Measurements on Sb2Te (P-3m1) find a highest zone-centre phonon of 162 cm⁻¹ (film, Raman at room temperature). We ran r2SCAN+D3(BJ) on hexagonal Sb₂Te (#164) (+1.6% uniaxial strain along [1-100]) (remark: without LO-TO splitting) and found that its ω_max(Γ) is 174 cm⁻¹.
When NbWC (#164) is calculated with PET-MAD-S 1.6 (machine-learned potential), the cell volume per atom is 13 A^3/atom.
When ZrHf₃N (#221) is calculated with r2SCAN, the average DOS within approximately ±0.2 eV of the Fermi level is 0.795 states/eV per atom, the direction-averaged ωp is 4.255 eV and the direction-averaged ρλ is 11.25 10⁻¹⁶ Ω m².
We ran HSE06 on W₂SrSi₂C (#123) and found that its computed band-gap energy is 0.0 eV.
We ran HSE06+D3(BJ) on TaHf₂Se₃Te₃ (#156) (-4.5% biaxial strain in the (0001) plane) (remark: doubtful) and found that its average DOS within approximately ±0.2 eV of the Fermi level is 0.370 states/eV per atom.
We ran r2SCAN-L on ZnMg₃O₄ (#187) and found that its ΔEf is -2.5 eV/atom.
When KSiO₂H (#63) is calculated with PBEsol, the density is 1.346 g/cm^3, the nearest-neighbor distance averaged over all atoms is 1.747 Å, the unit-cell edge length a is 6.468 Å, the cell length c is 7.518 Å and the mean bond length between the Si site and its 3 nearest neighbours is 1.537 Å.
When Na4Ni3Pd3 (Cm) is calculated with HISS (remark: doubtful: the cell isn't fully relaxed), the computed band-gap energy is 0.0 eV.